Compound; Space group; System; Theory; Remark; Average volume per atom [Å³/atom]; measured
CuAuCdGeS3Te; P1, #1; pressurized to 4 GPa; r2SCAN+D3(BJ); -; 21.2; -
Y2Zn6Mg intermetallic; P-3m1, #164; -; PBEsol; -; 18.2; -
NiCu2Al intermetallic; I4/mmm, #139; -; r2SCAN+rVV10; -; 11.5; -
Ta; Im-3m; -; LDA; -; 17.2; volume = 18.01 Å³/atom (diffraction)
Mg2ZnCd3Se2Te4; C2, #5; -; r²SCAN; -; 31.2; -
Sr2Ni2Si5Ge; Amm2, #38; pressurized to 2 GPa; HSE06; -; 16.9; -
In2GaAl2Sb5 (indium gallium aluminum antimonide); R3m, #160; pressurized to 2 GPa; PBEsol; -; 30.0; -
SrBrCl; P4/nmm, #129; superlattice with 1/1 periodicity; PBEsol; -; 30.0; -
Ga2Te3; Imm2; -; MACE-MPA-0 (machine-learned potential); -; 32.6; -
NbIr3 intermetallic; Pm-3m, #221; -; PET-OMAD-S (machine-learned potential); -; 14.6; volume = 14.75 Å³/atom (diffraction)
Cs3RbSe2 (cesium rubidium selenide); P-4m2, #115; pressurized to 0.5 GPa; r²SCAN; -; 47.0; -
Mn2CoSn intermetallic; F-43m, #216; under uniaxial strain of -1.2% in the [111] direction; PBEsol; doubtful; 12.9; -